formula & space group & case & method & remark & result & lab value \\
\hline
AsO$_8$PSb$_2$ & - & atomically thin sheet & LDA & - & computed band gap 3.7 eV & - \\
orthorhombic AIS & - & (010) face, 8.2 Å slab & HSE06@PBE & - & ionization energy 6.7 eV & - \\
CdIn & Cmmm & - & revPBE & - & density of states at the Fermi level 0.426 states/eV per atom & - \\
GaAlO3 & R32 & - & r2SCAN & - & computed widest gap near the Fermi level 4.839 eV; computed gap between filled and empty levels 4.839 eV & GaAlO3 (alloy, R-3c): band gap = 6.45 eV (film, XPS energy-loss onset) \\
platinum ditelluride (PtTe$_2$) & P-3m1 & neutral H interstitial, 27 atoms/cell & r²SCAN+SOC & - & density of states within about 0.4 eV of the Fermi level 0.348 states/eV per atom & - \\
PtS$_4$Te$_4$Zr$_3$ & Pm & - & r²SCAN+rVV10 & - & density of states within about 0.4 eV of the Fermi level 0.174 states/eV per atom & - \\
TiCr2Mo3N6 & P-31m & - & PBEsol & - & computed band gap 0.0 eV & - \\
GeHf$_2$O$_8$Si & C222 & - & PBE & - & mean distance from Si to its 6 nearest neighbours 1.848 Å & - \\
tin(II) fluoride (SnF$_2$) & P2$_1$2$_1$2$_1$ & neutral Cu interstitial, tin-rich, 24 atoms/cell & LDA & - & formation energy 2.5 eV & - \\
Ge$_3$Sn & P3m1 & neutral H interstitial, germanium-rich, 32 atoms/cell & PBE & - & formation energy 1.0 eV & - \\
CdI2-type platinum diselenide & - & atomically thin sheet, 2 monolayers & PBEsol & - & ionization energy 4.8 eV & - \\
Cu2InAlO4 & P-3m1 & - & PBE & - & lattice constant a 3.111 Å; lattice constant c 11.67 Å; density 5.654 g/cm³; mean distance to the nearest neighbour 1.920 Å; shortest distance between two atoms 1.863 Å & - \\
arsenic selenide (As$_2$Se$_3$) & C2/m & atomically thin sheet, number of layers: 1 & PBE+D3(BJ) & - & cleavage energy 0.5 J/m2 & - \\
Ag & R-3m & (0001) surface, 14.2 Å film & r2SCAN & - & surface energy 0.9 J/m2 & Ag (Fm-3m): mean surface energy = 1.14 J/m² \\
zinc-blende indium(III) phosphide & F-43m & Pb incorporated on the In sublattice, 1/27 substitution & RPBE & doubtful & net spin moment of the cell 0.498 μB; largest spin moment on one atom 0.070 μB & - \\
aluminum arsenide (AlAs) & Pa-3 & (001) face, 3.5 Å slab & PBEsol & - & electron affinity 3.8 eV & AlAs (F-43m): electron affinity = 3.5 eV (300 K) \\
SSe$_2$Zn$_3$ & P6$_3$mc & neutral Zn vacancy (next to 3 S and 1 Se), 36-atom simulation cell, with respect to the elemental phases & PBE+D3(BJ) & - & formation energy 3.7 eV & - \\
monoclinic sodium hydroxide & P2$_1$/m & neutral F interstitial, 24-atom simulation cell, with respect to the elemental phases & PBEsol & - & formation energy -1.6 eV & - \\
calcite-type FeBO3 & R-3c & Si substituting for B, 25% Si & PBEsol & not the ground state; doubtful: two programs disagree under PBEsol & density of states within about 0.4 eV of the Fermi level 0.487 states/eV per atom; spin polarisation near the Fermi level -90.16 % & - \\
GeO$_{14}$P$_4$Sn & P1 & Si incorporated on the P sublattice (site 3 of 4), x_Si = 25% & PBE & - & computed widest gap near the Fermi level 3.815 eV; computed gap between filled and empty levels 0.000 eV & - \\
CaFCl & - & neutral F vacancy (site 1 of 3) in a sheet, 36-atom cell & PBE+D3 & doubtful & work function 2.9 eV & - \\
Cu$_5$Ni & P4/mmm & (110) face, 5.3 Å slab & PBE & - & work function 4.8 eV & - \\
CdO$_2$Zn & R3m & (11-20) face, 6.9 Å slab & MACE-MPA-0 (machine-learned potential) & - & surface energy 0.6 J/m2 & - \\
HgSe$_2$Zn & P6$_3$mc & (10-10) face, 7.2 Å slab & HSE06 & - & electron affinity 4.3 eV & - \\
MoN & P63/mmc & (11-20) surface, 5.7 Å film & PBE & - & mean distance to the nearest neighbour 2.081 Å; distance between the film's outermost nuclei 4.119 Å; shortest distance between two atoms 2.069 Å & - \\
Hf2SSe3 & Pm & sheet, 2 layers & rev-vdW-DF2 & - & hole mass (harmonic mean over directions) 0.190 m_e & - \\
Cd$_4$Te$_5$Zn & Imm2 & (100) face, 9.2 Å slab & PBE & - & ionization energy 5.3 eV & - \\
BrFPb & P4/nmm & Te incorporated on the Br sublattice, 1/8 substitution & PBEsol & - & computed widest gap near the Fermi level 1.598 eV; computed gap between filled and empty levels 0.108 eV & - \\
Cd$_2$Pb$_3$Se$_5$ & C2/m & (010) face, 12.0 Å slab & LAK & - & computed smallest direct gap 1.569 eV & - \\
Bi4S3Te3 & Cm & (010) surface, 6.3 Å film & MACE-MPA-0 (machine-learned potential) & doubtful: the cell's symmetry or starting geometry may have kept it from a lower structure & surface energy 0.4 J/m2 & - \\
CoO$_2$Pt delafossite & - & (11-20) face, 4.2 Å slab & PBEsol & - & surface energy 2.0 J/m2 & - \\
Co & - & (0001) film, about 8 Å thick, with Cu for the outermost Co & RPBE & - & work function 4.7 eV & - \\